{"compound": "hexagonal MgGdGa", "space_group": "P6̄2m, #189", "method": "PBEsol+U", "maximum spin magnetic moment on a single atom [μB]": 6.916}
{"compound": "trigonal LiSbSeTe", "space_group": "P3m1, #156", "method": "LDA", "calculated VBM–CBM gap [eV]": 0.7}
{"compound": "rhombohedral In₃GaP₄", "space_group": "R3m, #160", "system": "+2% uniaxial strain along [0001]", "method": "PBE", "a-axis lattice constant [Å]": 4.119, "lattice parameter c [Å]": 41.40, "D_calc [g/cm^3]": 4.407, "average nearest-neighbour interatomic distance [Å]": 2.513, "smallest first-neighbour distance of gallium [Å]": 2.408, "d_max from Ga to its first coordination shell [Å]": 2.494}
{"compound": "orthorhombic CdCoF₄", "space_group": "Cmmm, #65", "method": "PET-OMat-S (machine-learned potential)", "bulk elastic modulus [GPa]": 87}
{"compound": "Zn2STe", "space_group": "P3m1", "system": "-1.5% biaxial strain in the (11-20) plane", "method": "LDA", "strain energy [meV/atom]": 3.948, "mean in-plane normal stress in the tension-positive convention [GPa]": -1.832}
{"compound": "cubic Pb₂SnTiO₆", "space_group": "Fm3̄m, #225", "system": "at 6 GPa", "method": "PBEsol", "atomic volume [A^3/atom]": 12}
{"compound": "3C-SiC", "system": "+1.5% uniaxial strain along [110]", "method": "GFN1-xTB (tight binding)", "direction-averaged hole mass m_h (harmonic mean) [m_0]": 0.730, "strain energy [meV/atom]": 2.732, "uniaxial stress (+ tensile, − compressive) [GPa]": 5.154, "lab value": "unstrained SiC (3C, F-43m): hole mass 0.45 m_e"}
{"compound": "monoclinic Cd₆S₅Se", "space_group": "Cm, #8", "method": "PBEsol", "smallest first-neighbour distance of selenium [Å]": 2.607, "d_max from Se to its first coordination shell [Å]": 2.624}
{"compound": "BaNi2P2", "space_group": "I4/mmm", "system": "-1% biaxial strain in the (001) plane", "method": "PET-OMat-S (machine-learned potential)", "strain energy [meV/atom]": 0.940, "mean in-plane normal stress in the tension-positive convention [GPa]": -0.810}
{"compound": "tetragonal TiAlN₂", "space_group": "P4̄m2, #115", "method": "PBE", "atomic volume [A^3/atom]": 12}
{"compound": "Cu2O", "space_group": "Pn-3m", "method": "PBEsol+D3", "C11 [GPa]": 125.5, "C12 [GPa]": 130.4, "C44 [GPa]": -13.64, "lab value": "C11 126.1 GPa (cuprite, 293 K), C12 100.3 GPa (pulse-echo), C44 12.1 GPa (pulse-echo)"}
{"compound": "trigonal AuPdSn₂", "space_group": "P3̄1m, #162", "system": "at 6 GPa", "method": "PBE", "atomic volume [A^3/atom]": 21}
{"compound": "InAlO3", "space_group": "R3m", "system": "-1.5% biaxial strain in the (10-10) plane", "method": "PBE", "strain energy [meV/atom]": 4.978, "mean in-plane normal stress in the tension-positive convention [GPa]": -4.539}
{"compound": "Sn₂AsPCl₂", "system": "atomically thin sheet", "method": "r²SCAN+SOC", "formation energy [eV/atom]": -0.5}
{"compound": "trigonal WSiC₂", "space_group": "P3m1, #156", "system": "+3% shear strain between [11-20] and [1-100]", "method": "PBEsol", "average nearest-neighbour interatomic distance [Å]": 1.917, "smallest first-neighbour distance of tungsten [Å]": 1.976, "d_max from W to its first coordination shell [Å]": 2.097}
{"compound": "orthorhombic Pt₁₀GaAlP₂", "space_group": "Pmmm, #47", "method": "SevenNet-0 (machine-learned potential)", "min. optical phonon freq. at Γ (imag. as negative) [cm⁻¹]": 29.31}
{"compound": "tetragonal GaAuSb", "space_group": "P4/nmm, #129", "method": "MACE-MPA-0 (machine-learned potential)", "atomic volume [A^3/atom]": 24}
{"compound": "cubic Li₃Ag", "space_group": "Fm3̄m, #225", "system": "+1.6% biaxial strain in the (001) plane", "method": "PBE+D3(BJ)", "atomic volume [A^3/atom]": 15}
{"compound": "tetragonal GeSi₄C₅", "space_group": "I4̄m2, #119", "system": "+2.4% uniaxial strain along [110]", "method": "PET-OMat-S+D3(BJ) (machine-learned potential)", "strain energy [meV/atom]": 6.180, "uniaxial stress (+ tensile, − compressive) [GPa]": 7.845}
{"compound": "tetragonal RbNaPb₂F₆", "space_group": "P4/mmm, #123", "method": "HSEsol", "calculated minimum direct band gap [eV]": 4.724}
{"compound": "rhombohedral PbCdS₂", "space_group": "R3m, #160", "system": "at 4 GPa", "method": "PBE", "calculated minimum direct band gap [eV]": 1.399}
{"compound": "hexagonal PbTe", "space_group": "P6₃/mmc, #194", "method": "r2SCAN", "atomic volume [A^3/atom]": 35, "lab value": "PbTe (Fm-3m): volume 33.60 Å³/atom (diffraction)"}
{"compound": "orthorhombic MnIrSi", "space_group": "Pnma, #62", "method": "MACE-MPA-0 (machine-learned potential)", "formation energy [eV/atom]": -0.6}
{"compound": "monoclinic In₂GaAl₃P₆", "space_group": "Cm, #8", "method": "GFN1-xTB (tight binding)", "atomic volume [A^3/atom]": 23}
{"compound": "Sm12Mn6Hg", "space_group": "Im-3", "method": "PBE", "atomic volume [A^3/atom]": 26}
{"compound": "orthorhombic HfTi₃Si₈", "space_group": "Amm2, #38", "system": "-2% biaxial strain in the (100) plane", "method": "PBEsol", "d_max from Si to its first coordination shell [Å]": 3.085, "strain along the (100) plane normal [%]": 1.199}
{"compound": "PbSnO2", "space_group": "P4mm", "system": "+2% uniaxial strain along [001]", "method": "GLLB-SC", "direction-averaged hole mass m_h (harmonic mean) [m_0]": 1.788}
{"compound": "rock-salt TiC", "system": "at 8 GPa", "method": "LDA", "remark": "without LO-TO splitting", "ω_max(Γ) [cm⁻¹]": 580}
{"compound": "CaF2-type CoSi₂", "system": "at 15 GPa", "method": "GFN1-xTB (tight binding)", "min. optical phonon freq. at Γ (imag. as negative) [cm⁻¹]": 380.7}
{"compound": "tetragonal VWO₅", "space_group": "I4mm, #107", "method": "PBE", "formation energy [eV/atom]": -2.1}
{"compound": "rhombohedral CdZn₃S₂Se₂", "space_group": "R3m, #160", "system": "-1.2% biaxial strain in the (11-20) plane", "method": "Stillinger-Weber (force field)", "strain energy [meV/atom]": 2.747, "mean in-plane normal stress in the tension-positive convention [GPa]": -1.654}
{"compound": "ScInSi2O7", "space_group": "C2", "system": "at 12 GPa", "method": "optB88-vdW", "m_e* [m_0]": 0.55}